First-principles data

| compound | space group | case | functional | remark | result | observed |
|---|---|---|---|---|---|---|
| intermetallic TaPt₃ | I4/mmm, #139 | - | GGA-PBEsol | - | formation energy from the elements -0.70 eV atom⁻¹ | - |
| intermetallic Tl₂InBi₃ | P4/mmm, #123 | - | r2SCAN+D4 | - | mean atomic volume 30.8 Å^3/atom | - |
| zirconium vanadium nitride (ZrVN₂) | P3m1, #156 | - | r²SCAN | - | formation energy from the elements -1.50 eV atom⁻¹ | - |
| lead mercury zinc selenide (PbHg₂Zn₃Se₆) | Pmm2, #25 | - | SCAN+rVV10 | - | effective mass of electrons 0.12 m_0 | - |
| Sc3AsS3 | Cm | - | r²SCAN | - | formation energy from the elements -1.62 eV atom⁻¹ | - |
| intermetallic UNi₂In | Fm3̄m, #225 | (001) plane strained biaxially by +3.6% | SevenNet-l3i5 (machine-learned potential) | - | ΔE vs. the undeformed cell 23.09 meV atom⁻¹; average in-plane stress (σ_xx + σ_yy)/2 (tensile > 0) 5.964 GPa | - |
| tantalum cobalt boride (Ta₂CoB₂) | Immm, #71 | lattice fixed to that of Mo₂CoB₂ | mBEEF | - | density of states N(E) averaged over approximately E_F ± 0.2 eV 0.509 states/eV per atom | - |
| Pb3S2Te | C2/m | C2/m order | AM05 | doubtful | direction-averaged hole mass m_h (harmonic mean) 0.131 m_0 | - |
| tetragonal NiO₆Sr₂W | - | [001] axis strained uniaxially by +2% | vdW-DF-cx | - | magnetic moment per atom 0.20 Bohr magnetons per atom | - |
| potassium lanthanum zirconium oxide (KLaZr₂O₆) | Amm2, #38 | - | MACE-MPA-0 (machine-learned potential) | - | mean atomic volume 14.7 Å^3/atom | - |
| intermetallic HfPdNiGa | F4̄3m, #216 | - | GGA-PBEsol | - | density of states N(E) averaged over approximately E_F ± 0.2 eV 0.635 states/eV per atom; average band velocity magnitude at E_F 3.979 10⁵ m/s | - |
| wurtzstannite CdCu₂GeS₄ | - | - | r²SCAN | - | calculated band gap 0.82 eV | band gap = 2.05 eV (orthorhombic) |
| CaLiP | P63/mmc | - | PBEsol+SOC | - | calculated band gap 0.98 eV | - |
| magnesium lead chloride (Mg₂PbCl₆) | P3̄1m, #162 | (0001) plane strained biaxially by -1.5% | PET-OMAD-S (machine-learned potential) | - | ΔE vs. the undeformed cell 2.006 meV atom⁻¹; average in-plane stress (σ_xx + σ_yy)/2 (tensile > 0) -0.870 GPa | - |
| HOScSe | Cmc2₁, #36 | - | r2SCAN0 | - | calculated band gap 4.44 eV | - |
| CN₃Ru₂V₂ | Cmmm, #65 | lattice fixed to that of Ti₂V₂CN₃ | GGA-PBEsol | - | density of states N(E) averaged over approximately E_F ± 0.2 eV 0.822 states/eV per atom | - |
| ZrIr6Al | P4/mmm | -2% uniaxial strain along [001] | GGA-PBEsol | - | density of states N(E) averaged over approximately E_F ± 0.2 eV 0.808 states/eV per atom; ΔE vs. the undeformed cell 4.212 meV atom⁻¹; axial stress under uniaxial loading (tensile positive) -4.741 GPa | - |
| PbSnO3 | R-3 | - | GGA-PBEsol | - | calculated band gap 2.96 eV | PbSnO3 (Fd-3m): band gap = 2.8 eV (powder, UV-vis diffuse reflectance) |
| scandium aluminum oxide (Sc₉Al₃O₂) | P3̄m1, #164 | [112̄0] axis strained uniaxially by -1.2% | GGA-PBEsol | - | mean atomic volume 17.7 Å^3/atom | - |
| YLuCd2P2O2 | P2/m | - | HSE | - | calculated band gap 1.41 eV | - |
| Br₃Se | Cm, #8 | external pressure of 2 GPa | rev-vdW-DF2 | - | mean atomic volume 27.7 Å^3/atom | - |
| Cd₂Ge₂SeTe₃ | P3m1, #156 | lattice fixed to that of Ge₂Zn₂SeTe₃ | MS-B86bl | - | density of states N(E) averaged over approximately E_F ± 0.2 eV 0.273 states/eV per atom | - |
| iron chromium sulfide (FeCr₂S₄) | Fd3̄m, #227 | - | GGA-PBEsol | not the ground state | magnetic moment per atom 1.19 Bohr magnetons per atom | saturation moment per atom = 0.214 μB (spinel) |
| intermetallic Fe₄PdMn₄ | I4/mmm, #139 | - | r²SCAN | - | magnetic moment per atom 3.02 Bohr magnetons per atom | - |
| Rb2AgNbO4 | I-42m | - | r²SCAN | - | C11 44.96 GPa; C12 41.47 GPa; C13 36.15 GPa; C33 94.98 GPa; C44 -8.09 GPa | - |
| CrCo7 | P4/mmm | -3% biaxial strain in the (001) plane | r²SCAN | doubtful | mean atomic volume 10.9 Å^3/atom | - |
| Sc6AlGaN8 | C2 | - | DFT-LDA | - | direction-averaged hole mass m_h (harmonic mean) 0.460 m_0 | - |
| intermetallic Ca₂GdIn₉ | I4/mmm, #139 | - | GGA-PBEsol | - | density of states N(E) averaged over approximately E_F ± 0.4 eV 0.588 states/eV per atom; spin polarization near the Fermi level -18.47 %; maximum spin magnetic moment on a single atom 6.803 Bohr magnetons | - |
| C₂GaGeMo₄ | P6̄m2, #187 | [0001] axis strained uniaxially by -4.5% | revTPSS | - | density of states N(E) averaged over approximately E_F ± 0.2 eV 0.522 states/eV per atom | - |
| VRuCoPt | Pmmm | - | GGA-PBEsol | - | polycrystalline transverse sound velocity 3.681 km/s; Θ_D (elastic) 521.7 K | - |
| intermetallic MnPt₄Ni₃ | I4/mmm, #139 | - | r²SCAN | doubtful | formation energy from the elements -0.30 eV atom⁻¹ | - |
| cesium lithium yttrium iodide (Cs₂LiYI₆) | Fm3̄m, #225 | [110] axis strained uniaxially by -1% | B1WC | - | calculated direct band gap 3.963 eV; ΔE vs. the undeformed cell 0.351 meV atom⁻¹; axial stress under uniaxial loading (tensile positive) -0.230 GPa | - |